DFT results

* Ga9Gd2 (P-62m, No. 189): r2SCAN average volume per atom 19.8 Å3/atom
* Ra3Fe2O7 (Ccce): r2SCAN+U average volume per atom 15.1 Å3/atom
* CsScSn2Te6 (P1): HSEsol average volume per atom 39.0 Å3/atom
* BaZnAsH (P3m1): PBE average volume per atom 20.9 Å3/atom
* AlCoCuSc (F-43m, No. 216): r2SCAN average volume per atom 14.3 Å3/atom
* monoclinic HfO2 (P21/c, No. 14), non-spin-polarized: r2SCAN+U average volume per atom 11.5 Å3/atom; vs measured: HfO2 (P21/c): volume = 11.53 Å³/atom (diffraction)
* K2Hg3O4 (C2/m): r2SCAN average volume per atom 21.4 Å3/atom
* F11Mn4 (P1, No. 1): r2SCAN+U+rVV10 average volume per atom 13.2 Å3/atom
* CsInS6Sn2 (P-31m, No. 162): PBE average volume per atom 31.8 Å3/atom
* Br6Fr2Th (Fm-3m, No. 225): r2SCAN+rVV10 average volume per atom 38.9 Å3/atom
* Br2Pt2Se (I41/amd, No. 141): r2SCAN+rVV10 average volume per atom 33.3 Å3/atom
* SZn (Pm-3n, No. 223): r2SCANh average volume per atom 24.4 Å3/atom; vs measured: SZn (P63mc): volume = 19.81 Å³/atom (diffraction)
* Ba4I5Sb (Immm, No. 71): r2SCAN+rVV10 average volume per atom 47.9 Å3/atom
* Li2Mg8Sn5 (Imm2, No. 44): PBE average volume per atom 26.0 Å3/atom
* Li4PtAs2 (Pnnm): r2SCAN average volume per atom 16.4 Å3/atom
* P2S6Sn2 (P21/c, No. 14): r2SCAN+rVV10 average volume per atom 23.0 Å3/atom; vs measured: volume = 22.66 Å³/atom (diffraction)
* Na4O5Te (P-1, No. 2): PBE average volume per atom 12.8 Å3/atom; vs measured: volume = 11.88 Å³/atom (diffraction)
* LiN3 (R-3m): r2SCAN average volume per atom 10.9 Å3/atom
* Ac2MgO6Si (P63mc, No. 186): r2SCAN average volume per atom 12.0 Å3/atom
* CeCsO7Ta2 (P4/mmm, No. 123): r2SCAN average volume per atom 15.7 Å3/atom
* cubic CrO3Sr: r2SCAN average volume per atom 11.1 Å3/atom
* Ta5NiP2 (Ima2): r2SCAN average volume per atom 15.2 Å3/atom
* EuO3Sc (R-3, No. 148): r2SCAN average volume per atom 13.5 Å3/atom; vs measured: EuO3Sc (Pnma): volume = 12.59 Å³/atom (diffraction)
* F4Fe2O (C2/m, No. 12): r2SCAN+U average volume per atom 13.5 Å3/atom